Within r²SCAN+rVV10, TaGaRb₂Se₃S₂ (C2) is found to have a ΔE_f of -1.18 eV atom⁻¹.

Within r²SCAN+rVV10, the (211) Os₃Ge₃As₄ surface (Im3̄m) is found to have an E_vac − E_F of 4.79 eV.

ordered Mg₁.₅Hg₀.₅OF₂ (C2/m) was studied in a hybrid's calculation of manganese's light (HSE06 ΔSCF on r²SCAN+U's structure, scaled to measurement), where its Mn²⁺ photoluminescence (PL) energy equals 1.69 eV.

Os₁₂CsSi₁₀As₂ (P4/mmm) was studied in r²SCAN, where its computed electronic band gap equals 0.00 eV.

Within r²SCAN+rVV10, NbNiO₃ (P1̄) is found to have a maximum local magnetic moment of 1.58 μB, a volume magnetization μ_0M of 0.00 T and a ferromagnetic stabilization energy relative to the lowest competing magnetic order of -18 meV per magnetic atom.

Within r²SCAN, a neutral O vacancy defect (Vac_O) in Be₂LiBO₄ (I4̄2m) is found to have a vacancy-induced Δμ_tot of 0.00 μB.

Within HSE, WAs6O12 (R-3) is found to have a computed smallest direct gap of 3.63 eV and a computed band gap in the presence of spin-orbit coupling of 3.39 eV.

NaNd2Co2Si2 (I4/mmm) was studied in r²SCAN+rVV10, where its mean surface energy of the equilibrium morphology equals 0.81 J m⁻², its percentage of total facet area from the dominant form in the equilibrium morphology equals 56 %, its flatness of the equilibrium crystal habit equals 3.02, its elongation of the Wulff shape equals 1, its sphericity of the Wulff shape equals 0.76 and its formation energy of a 5 nm nanoparticle equals -0.359 eV atom⁻¹.

Within r²SCAN, FePt4Cd (P4/mmm) is found to have a ΔE_f of -0.27 eV atom⁻¹.

K3LuF6 (Ia-3) was studied in r²SCAN+rVV10, where its average volume per atom equals 19.1 Å3/atom.

Within GGA-PBEsol, Ag₅W₃V₁₀Ti₂ (P4/mmm) is found to have an average volume per atom of 14.6 Å3/atom.

Within r²SCAN, Zr2Ti2C3As (P63/mmc) (rich: C) is found to have a surface formation energy of the most favourable termination of the easiest face at the C-rich extreme of 1.92 J m⁻² and a Φ (lowest-energy face, lowest-energy termination, C-rich limit) of 4.13 eV.